First-principles data

When AuIrS₂ [R3̄m, rhombohedral] is calculated with r2SCAN0, the computed band gap is 2.99 eV.
When SrOBr [C2/m, monoclinic] (external pressure of 3 GPa) is calculated with HISS, the computed band gap is 5.46 eV.
We ran TASK on Pb₄Sn₂SeTe₅ [P3m1, trigonal] and found that its computed band gap is 1.03 eV.
We ran HSE06 on MgRhPdZn [F-43m] and found that its computed band gap is 0.00 eV.
When BaSr₂CaSe₂S₂ [P2/m, monoclinic] is calculated with r2SCAN0, the computed band gap is 3.99 eV.
We ran vdW-DF on GaIn4N5 [I-4m2] and found that its computed band gap is 0.00 eV. Experiment gives Ga0.2In0.8N (alloy, P63mc) a band gap of 0.98 eV (film, 10 K, photoluminescence).
We ran HSE06 on BaN₆ (barium azide) [Fddd, orthorhombic] (lattice fixed to that of CaN₆) and found that its computed band gap is 4.99 eV.
We ran v2-sregTM on L21 TaCo₂Ga (biaxially strained by -3.6% in the (001) plane) and found that its computed band gap is 0.00 eV.
When In₂Ga₂As₃Sb [P3m1, trigonal] (biaxially strained by -0.5% in the (0001) plane) is calculated with SCAN, the computed band gap is 0.00 eV.
We ran DD-RSH-CAM+SOC on Ga₂SeS [R3m, rhombohedral] (uniaxial strain ε = +0.5% along [11̄00]) and found that its computed band gap is 2.24 eV.
We ran HISS on dreyerite (bismuth vanadate) (biaxially strained by +0.8% in the (001) plane) and found that its computed band gap is 4.32 eV.
We ran DD-RSH-CAM on CaSnO3 [R-3] (-2% biaxial strain in the (0001) plane) and found that its computed band gap is 6.72 eV. When unstrained CaSnO3 (R-3) is measured, the band gap is 4.4 eV (powder, optical absorption).
When Al₄SbBi₃ [P4̄3m, cubic] is calculated with HSE06, the computed band gap is 0.73 eV.
When M-type lutetium tantalate [C2/c, monoclinic] is calculated with GGA-PBEsol, the computed band gap is 3.99 eV.
When MgZn₃SSe₃ [Pmm2, orthorhombic] is calculated with LDA, the computed band gap is 1.45 eV.
We ran HSE06 on Sr₂Se₃ [I4₁md, tetragonal] (external pressure of 1 GPa) and found that its computed band gap is 1.25 eV.
When Ga₆PAs₄Sb [Pmm2, orthorhombic] is calculated with GGA-PBEsol, the computed band gap is 0.29 eV.
We ran r²SCAN on NaBa₂O₆I [Fm3̄m, cubic] and found that its computed band gap is 3.26 eV.
We ran HSE06 on CuGa2AsTe2 [I-4m2] and found that its computed band gap is 0.93 eV.
We ran r²SCAN on Sc₃N₂ [P3̄m1, trigonal] (biaxially strained by +1.5% in the (0001) plane) and found that its computed band gap is 0.00 eV.
We ran HISS+SOC on HfO₂ (hafnium oxide) [Pnma, orthorhombic] and found that its computed band gap is 7.28 eV. When HfO2 (phase not stated) is measured, the band gap is 6.0 eV (gate oxide).
When Sr₂CaCu [P4mm, tetragonal] (lattice fixed to that of Sr₂CaAu) is calculated with r²SCAN, the computed band gap is 0.00 eV.
When Na₂LiH₃I₂ClBr₃ [P1, triclinic] is calculated with PBEsol+D3, the computed band gap is 3.80 eV.
We ran HSE06 on NbAuLi [Cmme] and found that its computed band gap is 0.00 eV.